VTiCoS4 in Cm was studied in DFT-r2SCAN, where its volume equals 16.5 A^3/atom.

Within DFT-r2SCAN, Ir2Ca2Si in C2/c is found to have a volume of 20.2 A^3/atom. Measurements on it find a volume of 20.21 Å³/atom (diffraction).

Within DFT-r2SCAN, BeB2O3F2 in R3 is found to have a volume of 8.3 A^3/atom.

CrNa2N2 in I2_12_12_1 was studied in r2SCAN+rVV10, where its volume equals 12.7 A^3/atom.

TlRbTe in F-43m was studied in r2SCAN+rVV10, where its volume equals 45.4 A^3/atom.

Within r2SCAN+D4, CdBiO2I in Cmcm is found to have a volume of 20.8 A^3/atom.

Within DFT-r2SCAN, TlRbO2 in R-3m is found to have a volume of 16.8 A^3/atom.

Within r2SCAN+U, Mo2FeO7 in P-1 is found to have a volume of 19.2 A^3/atom.

BiKCs2 in P6_3/mmc was studied in r2SCAN+rVV10, where its volume equals 51.6 A^3/atom.

Within rev-vdW-DF2, LiPO2F2 in P-421m is found to have a volume of 13.3 A^3/atom.

AlNaB2O5 in P2_1 was studied in DFT-r2SCAN, where its volume equals 11.1 A^3/atom.

Pd2CuF6 in P2_1/c was studied in DFT-r2SCAN, where its volume equals 13.1 A^3/atom.

ordered GdGa0.5Al1.5 in R-3m was studied in DFT-r2SCAN, where its volume equals 20.2 A^3/atom.

VNb2N5 in Cmcm was studied in DFT-r2SCAN, where its volume equals 12.1 A^3/atom.

MnBa2TlO5 in Ima2 was studied in r2SCAN+U, where its volume equals 15.6 A^3/atom.

Within HSE06+D3, C4N4Te4 in C2/m is found to have a volume of 18.1 A^3/atom.

MnCuK2Cl6 in Pbam was studied in r2SCAN+rVV10, where its volume equals 23.0 A^3/atom.

Within DFT-r2SCAN, Re2KP2 in I4/mmm is found to have a volume of 20.6 A^3/atom.

CrCl2 in R-3 was studied in r2SCAN+U, where its volume equals 24.0 A^3/atom. Experiment gives CrCl2 (Pnnm) a volume of 22.88 Å³/atom (diffraction).

Within DFT-PBE, Cu2Os2La3Br2 in P3m1 is found to have a volume of 28.4 A^3/atom.

Within DFT-r2SCAN, ReTiP in Pnma (no spin) is found to have a volume of 14.2 A^3/atom.

Li4P4O8N4H4·4H2O in P-1 was studied in DFT-r2SCAN, where its volume equals 9.5 A^3/atom.

Fe2BrF5 in Cmmm was studied in r2SCAN+rVV10, where its volume equals 17.9 A^3/atom.

Be2Ir3Gd in P6/mmm was studied in DFT-r2SCAN, where its volume equals 14.5 A^3/atom.